{"formula": "monoclinic Fe-Pt-Ni compound Fe₄PtNi₃", "sg": "C2/m, monoclinic", "xc": "PBE", "net moment [μB/atom]": 1.60}
{"formula": "SrAl3Ga", "sg": "Cccm", "xc": "PBE", "density of states within about 0.4 eV of the Fermi level [states/eV per atom]": 0.270, "energy relative to the I-4m2 order [meV/atom]": -2.541}
{"formula": "monoclinic NaLiNbO₂ (sodium lithium niobium oxide)", "sg": "Cm, monoclinic", "xc": "PET-OMat-S (machine-learned potential)", "bulk modulus [GPa]": 72}
{"formula": "body-centered cubic sodium", "observed": "density 0.97 g/cm³ (bcc), a = 4.23 Å (bcc, near the 23 K bcc-hcp transformation)", "xc": "PBEsol", "density [g/cm³]": 1.050, "mean distance to the nearest neighbour [Å]": 3.615, "lattice constant a [Å]": 4.174, "mean distance from the Na site to its 8 nearest neighbours [Å]": 3.615}
{"formula": "trigonal Ge₂Al₂O₅", "sg": "P3̄m1, trigonal", "xc": "rev-vdW-DF2", "computed band gap [eV]": 0.00}
{"formula": "orthorhombic CsCrSiO₄", "sg": "Pnma, orthorhombic", "xc": "PBE+U", "volume [Å³/atom]": 18.6}
{"formula": "cubic K₃MoF₆ (potassium hexafluoromolybdate(III))", "sg": "Fm3̄m, cubic", "case": "P = 15 GPa", "xc": "PBEsol", "largest spin moment on one atom [μB]": 2.471}
{"formula": "cubic KC (potassium carbide)", "sg": "F4̄3m, cubic", "observed": "KC (C2/m): volume 32.07 Å³/atom (diffraction)", "xc": "PBEsol", "remark": "doubtful", "volume [Å³/atom]": 32.6}
{"formula": "cubic Li3Bi", "sg": "Fm-3m", "xc": "PBEsol", "Poisson's ratio (Hill average)": 0.197}
{"formula": "monoclinic AuInO₃ (gold indium oxide)", "sg": "C2/c, monoclinic", "case": "-3% biaxial strain parallel to (010)", "xc": "PBEsol", "computed smallest direct gap [eV]": 1.377}
{"formula": "cubic Ba₂LaNbO₆ (barium lanthanum niobium oxide)", "sg": "Fm3̄m, cubic", "observed": "Ba2LaNbO6 (C2/m): volume 15.61 Å³/atom (300 K, diffraction)", "xc": "PBEsol", "volume [Å³/atom]": 16.1}
{"formula": "trigonal Ru-Ni compound RuNi", "sg": "P3m1, trigonal", "xc": "PBEsol", "volume [Å³/atom]": 12.1}
{"formula": "tetragonal Ba₃HfTi₂O₉ (barium hafnium titanium oxide)", "sg": "P4/mmm, tetragonal", "xc": "r2SCAN", "computed band gap [eV]": 2.19}
{"formula": "hexagonal PbSi₂C₃", "sg": "P6₃mc, hexagonal", "xc": "LDA", "remark": "doubtful: it includes the strain energy of another functional's geometry", "energy of formation [eV/atom]": 0.53}
{"formula": "orthorhombic Ta₂W₃Ge₂Si₈", "sg": "Fmm2, orthorhombic", "case": "+2% biaxial strain parallel to (001)", "xc": "r2SCAN", "volume [Å³/atom]": 14.6}
{"formula": "SnSi3Ge4", "sg": "Pmm2", "case": "+2% biaxial strain in the (001) plane, other dimensions held", "xc": "GFN1-xTB (tight binding)", "lowest optical phonon at the zone centre (negative if imaginary) [cm⁻¹]": 53.77}